Formula	Space group	Case	Functional	Remark	Result	lab value
CoRh6Pd	P4/mmm	-	hybrid DFT (HSE06)	-	computed electronic band gap 0.00 eV	-
monoclinic MgSbTe2I	C2/m	-	DFT (r2SCAN)	doubtful	electron effective mass m* 0.30 mₑ	-
fct iron platinum	-	sheared by +4.5% between the [110] and [001] axes	r2SCAN+SOC	-	net magnetic moment μ 1.76 μ_B/atom	unstrained FePt (P4/mmm): net moment 1.7 μB/atom
monoclinic AgHg2InSe2S2	Cm	-	PET-OMat-S (machine-learned potential)	-	transverse sound velocity vt of the polycrystalline aggregate 1.553 km/s; Debye temperature ΘD from the average sound velocity 171.4 K	-
tetragonal SnV4CGe4	I-4m2	-	DFT (r2SCAN)	-	mean density of states in a window of roughly ±0.2 eV centred on EF 0.660 states/eV per atom; spin polarization ratio near the Fermi energy 42.73 %; largest local magnetic moment (spin contribution) 1.996 μ_B	-
monoclinic La2NiGaO6	C2/m	↑↓↑↓ spin stacking of (110) planes	GAM	-	computed electronic band gap 0.28 eV	-
trigonal GeBi2Sb2Se7	P3m1	-	r2SCAN+rVV10	-	volume 27.1 Å³/atom	-
rhombohedral Ni2CuSn4	R-3m	+2% isotropic strain within the (0001) plane	optB88-vdW	-	mean density of states in a window of roughly ±0.2 eV centred on EF 0.390 states/eV per atom	-
hexagonal Zr2FeSi3	P63/mmc	-	DFT-PBEsol	-	heat of formation -0.78 eV/atom	-
orthorhombic Mg2ZnSe2Te	Cmc21	-	LAK	doubtful: it includes the strain energy of another functional's geometry	heat of formation -1.11 eV/atom	-
monoclinic MnGe3SSe3	Cm	-	PET-OMat-S (machine-learned potential)	not the ground state	volume 22.2 Å³/atom	-
triclinic MoSeTe	P1	-	DFT (LDA)	-	mean density of states in a window of roughly ±0.4 eV centred on EF 0.336 states/eV per atom	-
rhombohedral Sc2TlSe	R3m	-	RPA@r2SCAN	-	heat of formation -0.97 eV/atom	-
tetragonal Mg2ZrTiPd4Bi4	I-4	-	SevenNet-l3i5 (machine-learned potential)	-	C44 19.64 GPa; νH 0.398; polycrystalline longitudinal sound velocity 3.490 km/s; transverse sound velocity vt of the polycrystalline aggregate 1.437 km/s; Debye temperature ΘD from the average sound velocity 170.5 K	-
L21 Ni2CuSn	-	-	DFT (LDA)	-	mean density of states in a window of roughly ±0.2 eV centred on EF 0.504 states/eV per atom; mean carrier speed at the Fermi energy 6.582 10⁵ m/s	-
Cu2InAlO4	P2/m	at 3 GPa	DFT (LDA)	-	electron effective mass m* 0.58 mₑ	-
triclinic C6H6N4O2	P-1	under biaxial strain of +2% in the (100) plane, other dimensions fixed	HISS	-	computed electronic band gap 4.60 eV	-
TiMnO3	R3c	-2.4% biaxial strain in the (0001) plane	MACE-MPA-0 (machine-learned potential)	-	ΔE vs. the undeformed cell 13.69 meV per atom; average in-plane stress (tensile positive) -8.004 GPa	-
triclinic Ag4CdHgSn2S4Se4	P1	under 3 GPa	DFT-PBEsol	-	electron effective mass m* 0.14 mₑ	-
CrV2S4	P-1	-	DFT-PBEsol	-	computed electronic band gap 0.00 eV	-
tetragonal CoAg2Cu2	I4/mmm	-	DFT (LDA)	-	mean density of states in a window of roughly ±0.2 eV centred on EF 0.788 states/eV per atom; spin polarization ratio near the Fermi energy -64.22 %; shear modulus (VRH average) 49.02 GPa; Hill Young's modulus EH 134.3 GPa; C11 250.6 GPa; C12 114.1 GPa	-
triclinic Al5GaN5As	P1	-2.4% isotropic strain within the (001) plane	hybrid DFT (HSE06)	-	longest N bond length in the first coordination shell 2.006 angstrom; strain perpendicular to the (001) plane 1.934 %	-
monoclinic C12H8AuN5O3	C2	-	HSE06+D3	-	volume 11.7 Å³/atom	-
ScGeBiTe4	-	atomically thin sheet	mTASK	-	hole conductivity effective mass (directional harmonic mean) 0.431 mₑ	-
hexagonal Pd2AsTe	P-6m2	-	DFT-PBEsol	-	volume 19.1 Å³/atom	-
HfZrAg	P4/nmm	-	DFT-PBEsol	-	volume 20.2 Å³/atom	-
hexagonal Ba3As2Sb	P-62m	-	DFT-PBEsol	doubtful: the gap is so narrow that the bands may be crossed or inverted	computed electronic band gap 0.11 eV	-
TiMn2Ga	Fm-3m	on the lattice of TiRu2Ga	PBEsol+DMFT	-	computed electronic band gap 0.00 eV	-
tetragonal Ca2SnPbAsP	P4mm	-	PET-OMat-S (machine-learned potential)	-	volume 28.0 Å³/atom	-
rhombohedral Ba3PtPd8	R-3m	-	PET-OMAD-S (machine-learned potential)	-	shear modulus (VRH average) 34.55 GPa; Hill Young's modulus EH 92.82 GPa; C11 137.7 GPa; C12 78.78 GPa; C13 71.52 GPa; C33 172.9 GPa	-
tetragonal AgGaSe2 (silver gallium diselenide)	P42/m	at the lattice parameters of AgAlSe2	DFT (r2SCAN)	-	B0 11 GPa	unstrained AgGaSe2 (chalcopyrite, I-42d): bulk modulus 59.8 GPa
orthorhombic Sr2Ca2SiGe	Imma	-	MACE-MPA-0 (machine-learned potential)	-	volume 31.3 Å³/atom	-